Computed values

We ran GGA-PBEsol on the (001) surface of rock-salt TiN (Fm-3m) (4.2 Å film) and found that its γ_surf is 1.59 J m⁻². We ran rSCAN on β-GaAlO3 and found that its calculated band gap is 4.08 eV. In experiments on GaAlO3 (alloy, R-3c), the band gap is 6.45 eV (film, XPS energy-loss onset). We ran PW91 on a monoclinic ordered CoGe0.5Si0.5(100) slab (No. 4) (18.1 Å film) and found that its work function Φ is 4.41 eV. When a two-dimensional structure of zirconium pentatelluride is calculated with HSE06@PBE (remark: doubtful: the k-points may have missed a band edge, or a crossing of bands), the calculated energy separation between the highest filled and lowest empty states is 0.188 eV. We ran SCAN on a cotunnite-type calcium hydride(010) slab (No. 62) (8.8 Å film) and found that its calculated minimum vertical band gap is 3.897 eV. We ran LDA on an orthorhombic nickel germanide(001) slab (11.7 Å film) (remark: doubtful: it includes the strain energy of another functional's geometry) and found that its γ_surf is 1.86 J m⁻². When neutral antisite Zn on the Mg sublattice (Zn(Mg)) (site 2 of 2) in monoclinic MgZn2O3 (No. 8) (36-atom cell) is calculated with GGA-PBE, the average outward movement of the atoms coordinating the defect site is 0.015 Å and the displacement d_max of the most displaced host atom is 0.025 Å. We ran r2SCAN+rVV10 on a two-dimensional structure of orthorhombic carbon (No. 69) (5 layers) (remark: doubtful) and found that its cleavage energy Ecl is 0.45 J m⁻².